[HSE06 hybrid DFT] Li5ReN4 in Pmmn (remark: doubtful): calculated E_g (direct) = 1.427 eV
[rVV10] BaSeS in Cmcm, free-standing 2D crystal, N = 3 layers: calculated E_g (direct) = 0.972 eV
[GW (G0W0@PBE)] YCuS₂ in P3m1, (11-20)-oriented surface, 3.9 Å thin film: calculated E_g (direct) = 3.652 eV
[BLYP] La2NBi in P4/nmm, (100) surface, 7.2 Å film (remark: doubtful: the gap is so narrow that the bands may be crossed or inverted): calculated E_g (direct) = 0.059 eV
[HSE06 hybrid DFT] Ga5P3As2 in Cm: calculated E_g (direct) = 2.074 eV [measured: GaP0.6As0.4 (alloy, F-43m): smallest direct gap = 2.16 eV (polycrystal, 1e+17 carriers per cm³, 300 K, electroreflectance)]
[HSE06 hybrid DFT] SrAuAs in P6₃/mmc, (11-20)-oriented surface, 4.5 Å thin film: calculated E_g (direct) = 1.405 eV
[HSE06 hybrid DFT] BeZnTe₂ in Cm, (010)-oriented surface, 4.1 Å thin film: calculated E_g (direct) = 3.525 eV
[DFT (PBEsol)] InAl₂P₃ in Cc, (010)-oriented surface, 17.8 Å thin film: calculated E_g (direct) = 1.568 eV
[vdW-DF2] Ca₂PbSnO₆, (010)-oriented slab, ~12 Å thick, indexed on the ordered crystal's axes: calculated E_g (direct) = 0.877 eV
[HSE06 hybrid DFT] Cs₂PbBrI₃ in Immm: calculated E_g (direct) = 2.508 eV
[HSE06 hybrid DFT] AlB₃As₄ in R3m, (11-20)-oriented surface, 7.0 Å thin film: calculated E_g (direct) = 1.661 eV
[HSE03] Lu₂PbCl₂ in R-3m, free-standing 2D crystal, N = 2 layers (remark: doubtful: the gap is so narrow that the bands may be crossed or inverted): calculated E_g (direct) = 0.907 eV
[HSE06 hybrid DFT] BaMg₂Bi₂ in I4/mmm, (101)-oriented surface, 4.4 Å thin film: calculated E_g (direct) = 1.129 eV
[HISS] α-cristobalite SiO₂, (101)-oriented surface, 12.3 Å thin film: calculated E_g (direct) = 8.642 eV [measured: bulk SiO2 (P42/mnm): optical gap = 8.75 eV (single crystal, 290 K, optical absorption threshold)]
[DFT (PBEsol)] Sr4PbS5 in I4/m, (110) surface, 6.7 Å film: calculated E_g (direct) = 2.335 eV
[HSE06 hybrid DFT] RbK2P in Fm-3m, (110) surface, 14.0 Å film: calculated E_g (direct) = 0.811 eV
[HSE12s] CaMg₅P₄ in P-3m1: calculated E_g (direct) = 2.773 eV
[DFT (PBEsol)] SrO₂, (100)-oriented slab, roughly 10 angstroms thick: calculated E_g (direct) = 2.543 eV
[mBEEF] PbAt₂ in P6₃mc, free-standing 2D crystal, N = 4 layers: calculated E_g (direct) = 1.963 eV
[HSE06 hybrid DFT] SnGe₄C in I-4m2, (100)-oriented surface, 5.7 Å slab, dangling bonds saturated with H: calculated E_g (direct) = 0.407 eV
[HSE06 hybrid DFT] Sr₂ZrO₄ in Pbam: calculated E_g (direct) = 5.152 eV
[LAK] Li₂S in P6₃/mmc, (11-20)-oriented surface, 9.7 Å thin film: calculated E_g (direct) = 3.697 eV
[r2SCAN meta-GGA] In₂GaAs₃ in C222₁, (110)-oriented surface, 5.7 Å thin film: calculated E_g (direct) = 0.929 eV
[HSE06 hybrid DFT] MgHg₂Te₃ in Imm2, (100)-oriented surface, 9.2 Å thin film: calculated E_g (direct) = 1.838 eV
[HSE12s] zinc-blende InP in F-43m, (110) surface, 10.4 Å film: calculated E_g (direct) = 1.840 eV [measured: bulk InP (F-43m): band gap = 1.34 eV (298 K)]
[r2SCAN+D3(BJ)-ATM] CaNb₂O₆ in C2/m, (010)-oriented surface, 7.6 Å thin film: calculated E_g (direct) = 4.097 eV
[rev-vdW-DF2] Sb₆SeTe₈ in C2/m, free-standing 2D crystal, 1L: calculated E_g (direct) = 0.878 eV
[DFT-LDA] SnGeTe₂ in R3m (remark: doubtful: the gap is so narrow that the bands may be crossed or inverted): calculated E_g (direct) = 1.031 eV
[HISS] trigonal K₂SiH₆, (11-20)-oriented surface, 5.3 Å thin film: calculated E_g (direct) = 2.866 eV
[HSE06 hybrid DFT] K₂NiF₆ in Fm-3m, (110)-oriented surface, 5.7 Å thin film: calculated E_g (direct) = 4.813 eV
[WC] OsAl₂ in I4/mmm: calculated E_g (direct) = 1.202 eV
[HISS+SOC] InAl₄Sb₅ in I-4, (100)-oriented surface, 14.8 Å thin film: calculated E_g (direct) = 0.742 eV